Experimentally, ReSTe (F-43m) has a volume of 21.11 Å³/atom (296 K, diffraction). According to r2SCAN meta-GGA, ReSTe (space group F-43m) has a volume of 21.7 Å³ per atom.

According to rev-vdW-DF2, HfSnS2Se2 (space group P3m1) ((0001)-plane biaxial strain: +2%, cell clamped out of plane) has an energy relative to the unstrained cell of 8.143 meV/atom and a mean in-plane stress, positive in tension of 2.673 GPa.